Task: estimate the PBEsol result for hexagonal ThHg₂ (space group P6/mmm).
Answer: volume 24.1 Å³ per atom
Experimentally, ThHg2 (P63/mmc) has a volume of 25.12 Å³/atom (diffraction).

Task: estimate the HSE06 result for triclinic S₃O₈ (space group P1).
Answer: computed Eg (direct) 6.52 eV

Q: What does time-dependent r2SCAN give for tetragonal Li₂AlBS₄ (space group I4̄)?
A: The TDDFT principal electron energy-loss peak position is 19.3 eV.

Task: estimate the r2SCAN result for tetragonal BaLaFeO₄ (space group I4mm).
Answer: m*_DOS,e 29.91 m_e, minimum directional electron effective mass 23.03 m_e, largest principal value of the conduction-band effective mass tensor 27.89 m_e, energy of the next band above the CBM at the same k-point, relative to the CBM 0.05 eV, valence-band DOS effective mass 3.23 m_e and mh* along the lightest direction 0.52 m_e

Q: What does r2SCAN give for hexagonal K₂TiH₆ (space group P6̄2m)?
A: The net magnetization is 0.00 μB/atom.

Task: estimate the r2SCAN, from the optical spectrum result for hexagonal Th₂ScB₆C₃ (space group P6/mmm).
Answer: free-carrier plasma frequency ωp 4.34 eV

Task: estimate the r2SCAN+rVV10 result for monoclinic KCuP₂Se₅ (space group P2₁/c).
Answer: m*_DOS,e 4.15 m_e, minimum directional electron effective mass 0.95 m_e, largest principal value of the conduction-band effective mass tensor 7.58 m_e, energy of the next band above the CBM at the same k-point, relative to the CBM 0.18 eV, valence-band DOS effective mass 2.61 m_e and mh* along the lightest direction 2.11 m_e

Q: What does evGW0 give for dolomite-type barium titanium borate?
A: The computed electronic band gap is 5.58 eV.

Q: What does r2SCAN+D4 give for orthorhombic iodyl fluoride (space group P2₁2₁2₁)?
A: The theoretical density is 5.08 g/cm³ and the energy above the lowest-energy combination of other phases is -20 meV per atom.

Q: What does HSE06 give for La3O3(BO3) (space group Cmc21)?
A: The computed Eg (direct) is 3.85 eV.

Task: estimate the r2SCAN result for tetragonal scandium niobate (space group I4₁/amd).
Answer: formation energy from the elements -3.18 eV/atom

Q: What does PBEsol give for rhombohedral PtCuBe₃Zn (space group R3m)?
A: The line resistivity at 8 nm linewidth and 300 K (square cross-section) is 22.5 uOhm cm.